Computed values

formula, space group, case, theory, calculated smallest direct gap [eV], experimental value
Al2PAs, R3m, at 2 GPa, PBEsol, 2.122, -
SnPb3I8, "P3m1, #156", -, optB88-vdW, 2.064, -
ZnCaNI, "R3m, #160", -, PW91+U, 0.291, -
zinc-blende cadmium(II) selenide, -, -, GW (G₀W₀@PBEsol), 1.209, "band gap = 1.7 eV (zincblende, 300 K)"
InAlSb2, P3m1, +1.5% uniaxial strain along [11-20], PBEsol, 0.331, -
delafossite CuScO2, "R-3m, #166", uniaxial strain ε = -1.2% along [0001], PBE0, 4.506, "unstrained CuScO2 (3-layer polytype, R-3m): optical gap = 3.88 eV (powder, UV-vis absorption spectra)"
BiSbTe3, "R3m, #160", -, HSEsol, 0.258, -
Ga2AlP3, I-4m2, +1% uniaxial strain along [100], GLLB-SC, 2.735, -